DFT results

## Hf2Ir2Zn [No. 127]
DFT (r2SCAN) results
ΔHf: -0.75 eV/atom

## MgZn2O3 [No. 164]
DFT-PBEsol results
calculated direct band gap: 1.509 eV
experiment: MgZn2O3 (alloy, P63mc): band gap = 3.99 eV (film, optical transmission)

## Mn2Pd4SiGe [Amm2], spins ferromagnetic
DFT-PBEsol results
ΔHf: -0.39 eV/atom

## NaHgSe [No. 12]
DFT-PBEsol results
mean atomic volume: 27.5 A^3/atom

## BaLi2SiS3Se [P1]
MACE-MPA-0 (machine-learned potential) results
remark: without LO-TO splitting
maximum zone-center phonon frequency (no LO-TO splitting): 475 cm-1

## Pd3C [No. 182]
DFT-PBEsol results
remark: doubtful: two programs disagree under PBEsol
index of refraction at 589 nm: 2.574
index of refraction at 193 nm: 1.540

## NaCl-type SnSe
AM05 results
calculated energy band gap: 0.00 eV
experiment: SnSe (orthorhombic distorted rocksalt): band gap = 0.9 eV

## ZnNi5 [No. 65]
DFT (r2SCAN) results
ΔHf: -0.07 eV/atom

## V9O17 [No. 2], (001)-plane biaxial strain: +0.75%
DFT (LDA) results
remark: doubtful: the cells may differ in a second way, such as a distortion that only some of them made, so their differences needn't come from the stated change
DOS within ~0.4 eV of EF: 0.591 states/eV per atom
maximum atom-resolved spin moment: 1.309 μB

## Sn4ZnSe5 [No. 79]
hybrid DFT (HSE06) results
calculated direct band gap: 1.096 eV

## Tl2CrF6 [P-3m1]
DFT-PBEsol results
mean atomic volume: 15.5 A^3/atom

## C16H11ClO [No. 1], +1.5% [010] uniaxial strain
DFT (LDA) results
calculated energy band gap: 2.15 eV

## HfTi4S10 [No. 164]
HSE12 results
calculated direct band gap: 1.504 eV

## SrCr4Se8 [No. 166], ferromagnetic (10-10) planes stacked antiferromagnetically
DFT (r2SCAN) results
total magnetic moment per atom: 0.01 μ_B/atom

## Sr2LiAuIn4 [No. 38]
r2SCAN+rVV10 results
ΔHf: -0.52 eV/atom

## BeHg4Te5 [No. 82], (001)-plane biaxial strain: +1.6%
HSEsol results
calculated energy band gap: 0.45 eV